Ir2Sc in P63/mmc was studied in r2SCAN, where its volume equals 16.5 Å³/atom. In the lab, Ir2Sc (Fd-3m) shows a volume of 16.53 Å³/atom (diffraction).
IrSc2O5 in Cc was studied in r2SCAN, where its volume equals 11.5 Å³/atom.
Within r2SCAN+rVV10, TaNb2Te5 in C2/m is found to have a volume of 26.7 Å³/atom.
Within r2SCAN, TiMn2Rh in P4/mmm is found to have a volume of 14.4 Å³/atom.
CoAlB in Imma (no spin) was studied in r2SCAN, where its volume equals 10.4 Å³/atom.
Ti3MnO in Pm-3m was studied in r2SCAN, where its volume equals 13.8 Å³/atom.
RuIr2O7 in P21/c was studied in r2SCAN+rVV10, where its volume equals 10.5 Å³/atom.
MoNb2O7 in P21/c was studied in r2SCAN+rVV10, where its volume equals 11.6 Å³/atom.
Ir2ZnS5 in C2/m was studied in r2SCAN+rVV10, where its volume equals 17.2 Å³/atom.
Ti2P3NO13 in Cc was studied in r2SCAN+U, where its volume equals 12.4 Å³/atom.
FeMnF5 in Immm was studied in r2SCAN+U, where its volume equals 13.6 Å³/atom.
Heusler MnRh2Si was studied in r2SCAN+rVV10, where its volume equals 13.1 Å³/atom.
BaO2Cl in P-4m2 was studied in r2SCAN, where its volume equals 23.1 Å³/atom.
Within r2SCAN+rVV10, YCu3Sb3 in P4/nmm is found to have a volume of 19.8 Å³/atom.
Within r2SCAN+rVV10, GaCoSe3 in Cmc21 is found to have a volume of 20.3 Å³/atom.
Within r2SCAN, Mn20Al3C6 in Fm-3m is found to have a volume of 10.7 Å³/atom.